First-principles data

According to r2SCAN+rVV10, a (100)-oriented surface of In4BiTe3 (I4/mmm) has a WF of 4.42 eV.

At the a fit to the RPA's screening (on r2SCAN's bands) level, HgAg2SiTe2S2 (C2) shows a screening wavenumber of 1.22 Å⁻¹.

At the HSE06 level, CuYTe2 (P2/m) shows a calculated minimum direct band gap of 1.29 eV, a calculated electronic band gap E_g with SOC included of 0.61 eV, a crystal density of 5.98 g/cm³ and an energy relative to competing phases of 14 meV/atom. In the lab, CuYTe2 (low-temperature trigonal, P-3m1) shows a band gap of 0.6 eV (ceramic).

According to r2SCAN, the (010) surface of Mn5Fe5Si6 (Amm2) (slab: large) has an E_ads(O) from r2SCAN of 0.80 eV.

According to r2SCAN, Al3Au2Nd (P6/mmm) has a crystal density of 8.95 g/cm³, an energy relative to competing phases of 43 meV/atom and a DOS at E_F of 0.27 per eV per atom.

At the PBEsol, at the ground state's structure level, SnMgLa2O6 (R-3) shows an estimated depth of the Ce³⁺ 5d level below the conduction band edge of 0.06 eV.

According to r2SCAN, CoFeMn2 (F-43m) has a crystal density of 7.39 g/cm³, an energy relative to competing phases of 207 meV/atom, a cohesive energy (E_coh) of 3.93 eV/atom and a DOS at E_F of 0.87 per eV per atom.

According to r2SCAN, MnCo3 (Fm-3m) has a mean atomic volume of 11.5 Å³/atom.

At the r2SCAN+U level, a (011)-oriented surface of Mo2P3O12 (P1) shows a surface energy σ of 0.89 J m-2.

According to r2SCAN, PtZr3N (Cmcm) has a weighted surface energy γ̄ (Wulff shape) of 1.978 J m-2, a largest {hkl} Wulff area fraction of 30 %, a particle flatness (Wulff model) of 1.04, an elongation of the crystal's equilibrium form of 1.05, an equilibrium crystal shape (ECS) sphericity Ψ of 0.95 and an E_f of a 5 nm nanoparticle of -1.091 eV/atom.

According to the study of a defect in HSE06 (with r2SCAN+rVV10's lattice and size correction), a Ru-for-Bi substitution (Ru_{Bi}) in tetradymite (Bi14Te13S8) (R-3) has a donor ionisation energy E_C − E_D calculated with HSE06 of 0.73 eV, a HSE06 acceptor ionisation energy of the defect, measured from the top of the valence band of 0.62 eV and a deepest defect level from the nearest band edge (HSE06) of 0.21 eV.

At the r2SCAN+rVV10 level, MgSO4 (Cmcm) shows a magnetic moment of 0.00 μB/atom.

According to r2SCAN, a (010)-oriented surface of Nb4In3CuBi8O28 (P1) (remark: may be polar) has a surface energy σ of 0.86 J m-2.

At the r2SCANh level, Ca7MgZn8O16 (Cm) shows an E_form of -2.35 eV/atom.

According to RPBE, Bi2Pd3S2 (C2/m) (remark: on (001)) has an EDL capacitance calculated with the RPBE functional of 15.9 μF/cm² and an E_pzc from RPBE of -0.45 V.

According to RPBE, the (101) surface of Sc3AsS (Pnma) has a RPBE-calculated hydrogen adsorption energy ΔE_H* of -1.08 eV, a RPBE-calculated adsorption energy E_ads for CH3 of -0.18 eV and a H adsorption energy minus CH3 adsorption energy (RPBE) of -0.90 eV.